Within PBEsol, Y3GeC (space group Pm-3m) is found to have a theoretical band-gap energy of 0.00 eV.
Ta2Re4Mo (space group C2/m) was studied in optB86b-vdW, where its theoretical band-gap energy equals 0.00 eV.
Sr2HfNbS6 (space group P4/mmm) was studied in HSE06, where its theoretical band-gap energy equals 0.00 eV.
Within HSE06, Hf2FeSi (space group I-4m2) is found to have a theoretical band-gap energy of 0.00 eV.
Within B3PW91, Mg2MnCl6 (space group C2/m) (spins alternating (001) planes) is found to have a theoretical band-gap energy of 4.94 eV.
TiFe2In (space group P4/mmm) (spins parallel) was studied in r2SCAN, where its theoretical band-gap energy equals 0.00 eV.
Within HSE06, Hf6NO (space group P-3) (+2% biaxial strain in the (0001) plane, other dimensions held) is found to have a theoretical band-gap energy of 0.00 eV.
Within PBEsol, HfZn (space group P4/nmm) is found to have a theoretical band-gap energy of 0.00 eV.
Within HSE06, Ti6Tl2O (space group Fm-3m) is found to have a theoretical band-gap energy of 0.20 eV.
CoSn (space group Pm-3m) was studied in r2SCAN+SOC, where its theoretical band-gap energy equals 0.00 eV. In the lab, CoSn (P6/mmm) shows a band gap of 0 eV (metallic, no gap).
ordered CaMgSi0.75Ge0.25 (space group I4mm) (+1% biaxial strain in the (001) plane) was studied in r2SCAN0, where its theoretical band-gap energy equals 1.24 eV.
Within sX-LDA, C2ZnN2 (space group I-42d) (at 4 GPa) is found to have a theoretical band-gap energy of 6.76 eV.